Computed values

Calculations on a sheet of W2Se3Te (space group Pmn21) (1 layer) with rev-vdW-DF2 (remark: doubtful) yield a conduction band minimum below the vacuum level of 3.53 eV. Calculations on the (11-20) α-germanium monotelluride surface (12.7 Å thin film) with DFT-PBEsol yield a conduction band minimum below the vacuum level of 4.02 eV. As measured, GeTe (R3m) has an electron affinity of 4.2 eV (2e+20 carriers per cm³, from Al-Al2O3-GeTe junction, tunnelling). With HSE06@PBE, we obtain for the (11-20) GaInP2 surface (space group P3m1, no. 156) (4.0 Å thin film) a conduction band minimum below the vacuum level of 3.53 eV. With HSE06@PBE, we obtain for the (11-20) Al2GaInP4 surface (space group P3m1, no. 156) (3.9 Å thin film) a conduction band minimum below the vacuum level of 3.50 eV. With DFT (r2SCAN), we obtain for a two-dimensional crystal of antimony oxybromide (SbOBr) a conduction band minimum below the vacuum level of 4.95 eV. With rVV10, we obtain for the (110) rock-salt lead(II) selenide surface (4.4 Å thin film) a conduction band minimum below the vacuum level of 3.48 eV. In the lab, PbSe (Fm-3m) shows an electron affinity of 4.2 eV. With r2SCAN+rVV10, we obtain for a two-dimensional crystal of t-barium tetrafluorostannate (1-layer slab) a conduction band minimum below the vacuum level of 1.42 eV. With HSEsol, we obtain for the (11-20) HgCd2SeTe2 surface (space group P3m1, no. 156) (9.0 Å thin film) a conduction band minimum below the vacuum level of 4.04 eV. Calculations on a sheet of WS2 (space group P63/mmc) (2 layers) with HSE06@PBE yield a conduction band minimum below the vacuum level of 3.60 eV. Measurements on WS2 (R3m) find an electron affinity of 3.62 eV (film, 1 layer, inverse photoemission with UPS). With DFT (LDA), we obtain for a two-dimensional crystal of ZrSSe (space group P3m1, no. 156) (2 monolayers) (remark: doubtful) a conduction band minimum below the vacuum level of 5.57 eV. Calculations on a two-dimensional crystal of Al2SeS (space group R3m, no. 160) (3 monolayers) with PBEsol+D3 yield a conduction band minimum below the vacuum level of 4.16 eV. Calculations on the (010) Ti2HfSi3C6 surface (space group Cm, no. 8) (14.5 Å thin film) with DFT-PBEsol yield a conduction band minimum below the vacuum level of 3.75 eV. With DFT (LDA), we obtain for a two-dimensional crystal of BiSb3Se4Te2 (space group Pm, no. 6) (1-layer slab) a conduction band minimum below the vacuum level of 4.81 eV. Calculations on the (110) zinc-blende gallium(III) phosphide surface (7.8 Å thin film) with DFT-PBEsol yield a conduction band minimum below the vacuum level of 4.18 eV. In the lab, it shows an electron affinity of 3.74 eV ((110) face, photoemission ionisation energy less the band gap). With DFT (r2SCAN), we obtain for the (100) surface of In4GaSb5 (space group I-4m2) (4.6 Å film) a conduction band minimum below the vacuum level of 3.99 eV. Calculations on the (110) surface of rutile TiO2 (space group P42/mnm) (13.0 Å film) with DFT (LDA) yield a conduction band minimum below the vacuum level of 5.71 eV. Measurements on TiO2 (rutile, P42/mnm) find an electron affinity of 4 eV. With HSE06@PBE, we obtain for a film, in (010) orientation, of ZnHg2Te3 (approx. thickness: 13 Å, orientation: {110} (parent cubic basis), substitution: Se for outermost Te) a conduction band minimum below the vacuum level of 4.23 eV. With DFT-PBEsol, we obtain for a two-dimensional crystal of MnCdBr2Cl2 a conduction band minimum below the vacuum level of 4.38 eV. With HSE06@PBE, we obtain for a two-dimensional crystal of Sb4Se5S a conduction band minimum below the vacuum level of 4.14 eV. With hybrid DFT (HSE06), we obtain for the (100) In3PAsSb surface (space group Imm2, no. 44) (11.1 Å thin film) a conduction band minimum below the vacuum level of 4.00 eV. With LAK, we obtain for the (110) HfSiTe4 surface (space group Cmc2_1, no. 36) (3.8 Å thin film) a conduction band minimum below the vacuum level of 3.48 eV. With DFT (r2SCAN), we obtain for the (001) rock-salt cadmium(II) oxide surface (9.4 Å thin film) a conduction band minimum below the vacuum level of 4.76 eV. With DFT (r2SCAN), we obtain for the (110) NaCl-type strontium sulphide surface (12.7 Å thin film) a conduction band minimum below the vacuum level of 1.72 eV. Calculations on a two-dimensional crystal of NbS2Cl2 (space group C2/m, no. 12) (1-layer slab) with DFT (LDA) yield a conduction band minimum below the vacuum level of 4.25 eV. Calculations on the (110) Cu3AgO2 surface (space group Cmce, no. 64) (8.7 Å thin film) with r2SCAN+D4 yield a conduction band minimum below the vacuum level of 5.19 eV. Calculations on the (100) Pb2SSe surface (space group Pmn2_1, no. 31) (6.4 Å thin film) with DFT (LDA) yield a conduction band minimum below the vacuum level of 4.23 eV. With DFT (r2SCAN), we obtain for a two-dimensional crystal of Ge3Bi3SbAs2Se12 (remark: doubtful) a conduction band minimum below the vacuum level of 4.67 eV. With DFT (LDA), we obtain for the (0001) surface of SiSn (space group R-3m) (20.6 Å film, hydrogen-capped) a conduction band minimum below the vacuum level of 4.13 eV. With DFT-PBE, we obtain for the (110) facet of HZO (HfZrO4) (space group I4_1/a, no. 88) (5.4 Å thin film) a conduction band minimum below the vacuum level of 2.60 eV. With DFT (LDA), we obtain for the (11-20) GaInNAs surface (space group R3m, no. 160) (3.7 Å thin film) a conduction band minimum below the vacuum level of 3.89 eV. With DFT-PBEsol, we obtain for a two-dimensional crystal of GaInS2 (space group R3m, no. 160) (2 monolayers) (remark: doubtful) a conduction band minimum below the vacuum level of 4.90 eV. With HSE06@PBE, we obtain for the (010) α-tin(II) sulfide surface (space group Pnma, no. 62) (4.0 Å thin film) a conduction band minimum below the vacuum level of 3.65 eV. Experiment gives SnS (Pnma) an electron affinity of 3.65 eV (single crystal, 300 K, XPS and IPES).